Simulation summary

Task: estimate the N12 result for orthorhombic Fe3Co3Pt2 intermetallic in Fmmm (remark: doubtful: it includes the strain energy of another functional's geometry).
Answer: formation energy -0.07 eV per atom

Q: What does MACE-MPA-0 (machine-learned potential) give for monoclinic ordered Cs2PdTe1.5Se0.5 in C2/m (Cm chemical order, 0% hetero-pairs)?
A: The formation energy is -0.84 eV per atom.

Q: What does HSE give for tetragonal HfFe2In intermetallic in P4/mmm (remark: doubtful: it includes the strain energy of another functional's geometry)?
A: The formation energy is 0.17 eV per atom.

Q: What does GGA-PBEsol give for orthorhombic cadmium tin oxide Cd2SnO4 in Fddd?
A: The formation energy is -1.22 eV per atom.

Q: What does PET-OMat-S (machine-learned potential) give for Ta3Co in Cmcm?
A: The formation energy is 0.00 eV per atom.

Q: What does RPA@r2SCAN give for Mn5Co in Amm2?
A: The formation energy is 0.03 eV per atom.

Task: estimate the GGA-PBEsol result for monoclinic ordered CuIn0.5Ga0.5SeTe in C2.
Answer: formation energy -0.32 eV per atom

Task: estimate the LDA result for tetragonal ordered In0.8Ga0.2N in I4/m (remark: doubtful: it includes the strain energy of another functional's geometry).
Answer: formation energy -0.22 eV per atom

Task: estimate the r2SCAN+SOC result for monoclinic hafnium tantalum nitride Hf3Ta4N7 in C2/m.
Answer: formation energy -1.40 eV per atom

Task: estimate the SevenNet-0 (machine-learned potential) result for hexagonal NbNi3 intermetallic in P63/mmc.
Answer: formation energy -0.31 eV per atom
Experiment gives NbNi3 (δ) a formation enthalpy of -130 kJ/mol.

Task: estimate the rVV10 result for MoCo3 in P-6m2.
Answer: formation energy 0.18 eV per atom
In the lab, MoCo3 (P63/mmc) shows a formation enthalpy of -21.2 kJ/mol, or -0.05493 eV/atom (298 K, solid-electrolyte emf data).

Q: What does GGA-PBEsol give for Ti5Rh3 in P4/mmm?
A: The formation energy is -0.65 eV per atom.

Task: estimate the SCAN+rVV10 result for monoclinic Ag2YAsO4 in P2/m (remark: doubtful: it includes the strain energy of another functional's geometry).
Answer: formation energy -1.49 eV per atom

Q: What does r²SCAN give for orthorhombic indium gold aluminum antimonide In3AuAl2Sb6 in Pmm2?
A: The formation energy is -0.14 eV per atom.

Q: What does PET-OMAD-S (machine-learned potential) give for orthorhombic titanium bismuth antimonide Ti2BiSb3 in Fmm2?
A: The formation energy is -0.39 eV per atom.

Task: estimate the r2SCAN+D3(BJ)-ATM result for La4PSe3 in I4/mmm (remark: doubtful: it includes the strain energy of another functional's geometry).
Answer: formation energy -2.21 eV per atom

Task: estimate the r²SCAN result for orthorhombic Nb5Ag3 intermetallic in Cmm2.
Answer: formation energy 0.11 eV per atom

Task: estimate the WC result for tetragonal manganese copper gallium nitride Mn2CuGaN in P4/mmm (remark: not the ground state; doubtful: it includes the strain energy of another functional's geometry).
Answer: formation energy -0.20 eV per atom

Q: What does HSE give for rhombohedral PtCu6 intermetallic in R-3?
A: The formation energy is -0.10 eV per atom.

Task: estimate the LDA result for cubic MnCu2Ga intermetallic in F-43m.
Answer: formation energy 0.05 eV per atom

Q: What does r2SCAN+D3(BJ) give for monoclinic yttrium scandium indium oxide Y3ScIn4O12 in Pm?
A: The formation energy is -2.84 eV per atom.

Q: What does r²SCAN give for paraelectric PbBi2Ta2O9?
A: The formation energy is -2.27 eV per atom.

Task: estimate the RPA@r2SCAN result for orthorhombic SbN2F5 in Immm.
Answer: formation energy -1.69 eV per atom

Task: estimate the WC result for ZrAgAl in P-62m (remark: doubtful: it includes the strain energy of another functional's geometry).
Answer: formation energy -0.29 eV per atom